* Ba4Y3LuO10 in Cm, -2% biaxial strain in the (010) plane: PET-OMat-S (machine-learned potential) volume 18.5 Å³ per atom
* bcc Pb: HSE12s calculated band gap 0.00 eV; vs expt.: Pb (Fm-3m): band gap 0 eV (a metal, no gap)
* MgZn2O3 in I-4m2, -1.5% biaxial strain in the (110) plane: DFT-HSE06 calculated band gap 3.16 eV; vs expt.: MgZn2O3 (alloy, P63mc): band gap 3.99 eV (film, optical transmission)
* Au3KNa2PSb in R3m, -0.8% biaxial strain in the (0001) plane: MVS calculated band gap 0.54 eV
* KBr3 in P-1: DFT-HSE06 lattice constant a 6.568 Å, lattice constant b 6.882 Å, lattice constant c 8.653 Å, density 2.843 g/cm³, mean distance to the nearest neighbour 2.728 Å
* Fr2RbBiH6 in Fm-3m: PET-MAD-S 1.6 (machine-learned potential) formation energy 0.00 eV per atom
* AlSCl in P3m1, +1% uniaxial strain along [1-100]: HSE06+D3 volume 24.1 Å³ per atom
* K3Rh3SeTe5 in Cm: RS-DDH calculated band gap 0.96 eV
* MoS4W in P-6m2: r²SCAN+D3(BJ) volume 17.9 Å³ per atom
* HfLi in P4/nmm: DFT-r2SCAN resistivity times mean free path, ρλ (along c) 19.11 10⁻¹⁶ Ω m²
* Ba2MnO6Zr in Fm-3m: DFT-HSE06 (remark: not the ground state) formation energy -2.83 eV per atom
* Ge2HgNiY in I-4m2, +0.75% biaxial strain in the (001) plane: MACE-MPA-0 (machine-learned potential) energy relative to the unstrained cell 0.723 meV/atom, mean in-plane stress, positive in tension 0.787 GPa